Simulation summary

tetragonal Sr₂TiRuO₆ (strontium titanium ruthenium oxide) (I4/m) | DFT (r2SCAN) | DOS near E_F (about ±0.2 eV) 0.567 states/eV per atom
MnNiSSe (Pmc21), -1% uniaxial strain along [100] | DFT (PBEsol) | volume 17 Å^3/atom
rhombohedral GeTi₃O₈ (R3m), under biaxial strain of +2.4% in the (0001) plane | GFN1-xTB (tight binding) | volume 21 Å^3/atom
TiS2 (P-3m1) | DFT-LDA | volume 17 Å^3/atom; vs experimental value: volume = 18.96 Å³/atom (diffraction)
cubic YTe (yttrium telluride) (F-43m) | PET-OMAD-S (machine-learned potential) | E_form -0.9 eV per atom
YGa2BN4 (P3m1), on the lattice of ScGa2BN4 | DFT (PBE) | electron effective mass m* 0.27 m0
monoclinic ordered K₀.₅Li₀.₅HO (Pm), under biaxial strain of -3% in the (100) plane | GW (G0W0 from PBE) | calculated smallest valence-to-conduction band gap at the same k-point 5.740 eV
orthorhombic Hf₂CoPt₃Si₄ (hafnium cobalt platinum silicide) (C222) | PW91 (remark: doubtful: it includes the strain energy of another functional's geometry) | E_form -0.7 eV per atom
rhombohedral ordered Ge₀.₁Si₀.₉ (R3m) | PET-OMAD-S (machine-learned potential) (remark: without LO-TO splitting) | highest-frequency Γ mode without LO–TO splitting 500 cm^-1
orthorhombic NbMoSn₂S₈ (niobium molybdenum tin sulfide) (Pmm2), (010) in-plane biaxial strain of +2.25%, no out-of-plane cell relaxation | PBE+D3(BJ) | DOS near E_F (about ±0.4 eV) 0.437 states/eV per atom | strain-induced change in total energy 9.113 meV atom⁻¹ | average in-plane stress (tensile positive) 3.168 GPa
rhombohedral InAlNSb (R3m), under uniaxial strain of -1.5% in the [1-100] direction | DFT (PBE) | DOS near E_F (about ±0.2 eV) 0.242 states/eV per atom | longitudinal stress in uniaxial tension (+) or compression (−) -0.496 GPa
HfSiO4 (P-421m) | DFT (PBE) | lowest optical-branch frequency at the BZ center (negative for an imaginary mode) 92.53 cm^-1 | one-third of the trace of the high-frequency dielectric tensor 4.313 | static refractive index n(0) averaged over directions 2.077 | birefringence n_∥ − n_⊥ relative to the optic axis 0.102; vs experimental value: HfSiO4 (phase not stated): electronic permittivity = 3.8
ScInNb2S4Se4, sheet | DFT (r2SCAN) (remark: doubtful) | EA 5.6 eV
monoclinic intermetallic MoCr₂Tl₁₂ (Cm) | DFT (PBE) | volume 27 Å^3/atom
TiAl (I41/amd) | DFT (r2SCAN) | DOS near E_F (about ±0.2 eV) 0.486 states/eV per atom | mean Fermi velocity ⟨v_F⟩ 3.348 10⁵ m/s
Pb2TiSnO6 (P4/mmm) | DFT (PBE) | E_form -1.8 eV per atom
monoclinic VNbS₄ (vanadium niobium sulfide) (P2₁/c) | DFT (r2SCAN) | density 4.029 g/cm³ | average nearest-neighbor distance ⟨d_NN⟩ 2.395 angstrom | length of lattice vector a 6.398 angstrom | lattice constant b 6.088 angstrom | lattice parameter c 6.402 angstrom | conventional unit-cell parameter β 115.9 °
monoclinic ScGa₂BN₄ (Pm) | DFT (PBE) | average Ga-site bond length (4 nearest neighbors) 1.958 angstrom
cubic La₃InB (lanthanum indium boride) (Pm-3m) | PET-OMat-S (machine-learned potential) | E_form -0.2 eV per atom
quartz (SiO₂) (P3₂21), at 6 GPa | GW (G0W0 from PBE) | calculated E_gap 9.2 eV; vs experimental value: SiO2 (quartz, P3121) at ambient pressure: band gap = 9.0 eV (approximate)
bcc W | GFN1-xTB (tight binding) | volume 17 Å^3/atom; vs experimental value: volume = 15.85 Å³/atom (diffraction)
LaZrC4 (C2/m) | DFT (PBEsol) | E_form -0.1 eV per atom
trigonal CuAl₂CGe (P3m1) | DFT (PBE) | E_form 0.3 eV per atom
monoclinic Sc₅InN₆ (scandium indium nitride) (C2/m) | DFT-LDA | directionally averaged hole effective mass (harmonic mean) 0.525 m0